## AlNb2Ru3 (P4/mmm, no. 123), point defect V_{Ru}^{×} (8-fold site), 24 atoms per supercell
r2SCAN+D3(BJ)-ATM+SOC results
average DOS within approximately ±0.4 eV of the Fermi level: 0.490 states/eV per atom

## Cs2Pt2NiSe4 (Fmmm)
r2SCAN+rVV10 results
electron effective mass m*: 1.24 m_0

## Ag7Au2 (P-62m, no. 189), (10-10)-oriented surface, 20.6-Å-thick slab
DFT-r2SCAN results
WF: 4.51 eV

## Cl2IRbSn (P-1, no. 2), (110)-oriented surface, 13.8-Å-thick slab
DFT-HSE06 results
calculated band gap: 3.70 eV

## La2STe2 (Cmc21), Se substituting for Te (10-fold site), 1 in 12
DFT-PBEsol results
substitution energy E_sub: -0.64 eV

## Zr5Se2S2 (C2/m)
DFT-r2SCAN results
calculated density: 5.880 g/cc
average nearest-neighbor distance: 2.685 Å
a: 14.56 Å
b: 3.614 Å
lattice constant c: 9.966 Å
interaxial angle β in the conventional cell: 133.1 °

## RuSn4Zn (I4/mcm, no. 140), point defect Zn_{Sn}^{×}, supercell size: 24 atoms, reference: pure elements
r2SCAN+D3(BJ) results
remark: doubtful
defect formation energy: -0.03 eV

## AlF5HLu (I4mm, no. 107)
WC results
calculated band gap: 6.45 eV

## As2CaCrNi (I-4m2, no. 119)
DFT-PBEsol results
average DOS within approximately ±0.4 eV of the Fermi level: 0.608 states/eV per atom
spin polarization around the Fermi energy: 15.45 %
largest atomic spin magnetic moment: 1.858 Bohr magnetons

## AgCl (P42/mnm), (100) surface, 3.5 Å film
PBEsol+D3(BJ) results
calculated smallest direct gap: 1.788 eV
lab value: bulk AgCl (Fm-3m): smallest direct gap = 5.1 eV (roughly, at an unstated temperature, from the absorption edge)

## Mg3MnO4 (Cmmm), neutral Mn vacancy, 32-atom cell
PBEsol+DMFT results
largest screened d-shell local moment in the paramagnetic phase: 4.827 Bohr magnetons
maximum equal-time d-shell moment: 4.844 Bohr magnetons

## Br5SbSr4 (C2/m, no. 12)
r2SCAN0 results
calculated largest energy gap near the Fermi level: 2.994 eV
calculated highest occupied to lowest unoccupied eigenvalue gap: 2.994 eV

## S3SeSnZr (Pmn21, no. 31), point defect Ga_{Sn}, sublattice concentration 1/4
DFT-r2SCAN results
remark: doubtful: it includes the strain energy of another functional's geometry
substitution energy E_sub: 0.63 eV

## ordered Ga0.75Al0.25P0.5Sb0.5 (P3m1, no. 156)
PET-OMAD-S (machine-learned potential) results
softest optical mode frequency at q = 0 (negative if unstable): 38.19 1/cm

## Be2SnSiSb3As (P1)
DFT-HSE06 results
calculated band gap: 0.63 eV

## GeNiPt (P4/nmm, no. 129), point defect V_{Ni}^{×}, 24 atoms per supercell
DFT-HSE06 results
average DOS within approximately ±0.4 eV of the Fermi level: 0.134 states/eV per atom

## Ca4MgAg5 (P4/mmm), Sn substituting for Mg, 1 in 4
rVV10 results
average DOS within approximately ±0.4 eV of the Fermi level: 0.548 states/eV per atom

## AgAl3 (P4/nmm, no. 129), (110)-oriented surface, 10.2-Å-thick slab
DFT-PBEsol results
surface formation energy: 1.11 J m⁻²

## PdAu4Al (Amm2), (010) surface, 6.0 Å film
DFT-r2SCAN results
remark: doubtful: it includes the strain energy of another functional's geometry
surface formation energy: 1.16 J m⁻²

## AuBa8N2 (C2/m, no. 12), point defect Sr_{Ba} (6-fold site), 12.5% Sr-doped
r2SCAN+SOC results
average DOS within approximately ±0.4 eV of the Fermi level: 0.811 states/eV per atom

## Bi2CaIn2Sn (Pmc21, no. 26)
DFT-r2SCAN results
average DOS within approximately ±0.4 eV of the Fermi level: 0.415 states/eV per atom

## KPZn (P-6m2, no. 187), (11-20)-oriented surface, 8.1-Å-thick slab
r2SCAN+rVV10 results
ionization potential (IP): 3.67 eV

## tetragonal YOCl (P4/nmm), (100) surface, 3.9 Å film
DFT-PBEsol results
electron affinity (EA): 2.16 eV

## GeCu2O4 (Fddd), Pd substituting for Cu, 1 in 8
DFT-HSE06 results
calculated largest energy gap near the Fermi level: 2.879 eV
calculated highest occupied to lowest unoccupied eigenvalue gap: 2.879 eV
net spin magnetization integrated over the cell: 1 Bohr magnetons
largest atomic spin magnetic moment: 0.763 Bohr magnetons